When trigonal AlO₃Y [P3m1] is calculated with PBE0@PBE, the calculated energy band gap is 5.2 eV. We ran HSE06@PBE on gamma-Ge₃N₄ [Fd3̄m] (+1.5% [001] uniaxial strain) and found that its calculated energy band gap is 3.2 eV. We ran RPBE on wurtzite AsGa (+0.75% isotropic strain within the (0001) plane) (remark: doubtful: the gap is so narrow that the bands may be crossed or inverted) and found that its calculated energy band gap is 0.0 eV. Experimentally, unstrained AsGa (F-43m) has a band gap of 1.43 eV (bulk). When cubic BaGeMg [F4̄3m] is calculated with HSEsol, the calculated energy band gap is 0.5 eV. When cubic FePd₂Pt [Fm3̄m] (external pressure of 6 GPa) is calculated with r2SCAN meta-GGA, the calculated energy band gap is 0.0 eV. When tetragonal O₆PbSrTi₂ [P4/mmm] is calculated with r2SCAN meta-GGA, the calculated energy band gap is 2.2 eV. Experiment gives Pb0.5Sr0.5TiO3 (alloy) an optical gap of 3.55 eV (film). We ran WC on orthorhombic Pb₃SSn₃Te₅ [Pmmm] and found that its calculated energy band gap is 0.0 eV. We ran PBE+D3 on monoclinic NaS₄Sb₂Tl [C2/m] and found that its calculated energy band gap is 0.4 eV. We ran DFT (PBEsol) on rhombohedral BiO₃Ru [R3c] ((0001) plane strained biaxially by +3%, remaining dimensions unchanged) and found that its calculated energy band gap is 0.0 eV. We ran PBE0@PBE on hexagonal BaH₂ [P6₃/mmc] and found that its calculated energy band gap is 3.3 eV. When trigonal ordered Cd₀.₂₅Zn₀.₇₅S [P3m1] is calculated with HSE06@PBE, the calculated energy band gap is 2.5 eV. When Cd0.25Zn0.75S (alloy, P63mc) is measured, the band gap is 3.2 eV (film, optical absorption). We ran HSE06@PBE on Ge4SSe3 [Pm] (+1% biaxial strain in the (001) plane) and found that its calculated energy band gap is 1.5 eV. As measured, GeS0.25Se0.75 (alloy, Pnma) has a band gap of 1.27 eV (nanostructure, diffuse reflectance). We ran vdW-DF2 on Pt3PdGeSi3 [Pm] and found that its calculated energy band gap is 0.0 eV. When hexagonal CdMg₁₀Pb [P6̄2m] is calculated with LAK, the calculated energy band gap is 0.0 eV. We ran HSE06@PBE on monoclinic GeO₇SiY₂ [Cm] (under uniaxial strain of +2% in the [001] direction, other dimensions fixed) and found that its calculated energy band gap is 6.3 eV. When rhombohedral ordered Mg₀.₅Zn₀.₅O [R3m] ((0001) plane strained biaxially by +1.5%, remaining dimensions unchanged) is calculated with GW (G₀W₀@PBEsol), the calculated energy band gap is 3.1 eV. Experiment gives Mg0.5Zn0.5O (alloy) a band gap of 4.5 eV (film). When a two-dimensional (2D) nanosheet of SSeSn is calculated with HSE06@PBE, the calculated energy band gap is 1.7 eV. We ran DFT (PBEsol) on ThPd4Al8 [I4/mmm] (on the lattice of ThCu4Al8) and found that its calculated energy band gap is 0.0 eV. When hexagonal NW [P6₃/mmc] (-4.5% isotropic strain within the (0001) plane) is calculated with DFT (PBEsol), the calculated energy band gap is 0.0 eV. When trigonal PbTe₂Zn [P3m1] is calculated with HSE06 hybrid DFT, the calculated energy band gap is 1.0 eV. When tetragonal ordered InTe₀.₅Se₀.₅ [P4/mmm] (external pressure of 6 GPa) is calculated with r2SCAN meta-GGA, the calculated energy band gap is 0.0 eV. We ran HSE06 hybrid DFT on monoclinic ordered KCl₀.₅Br₀.₅ [C2/m] and found that its calculated energy band gap is 5.8 eV. When SrRuO3 [I4/mcm] is calculated with vdW-DF-C09, the calculated energy band gap is 0.0 eV. In the lab, SrRuO3 (Pnma) shows a band gap of 0 eV (a metal, no gap). We ran rSCAN on trigonal AlCWZr [P3̄m1] (P3m1 chemical order, 17% hetero-pairs) and found that its calculated energy band gap is 0.0 eV.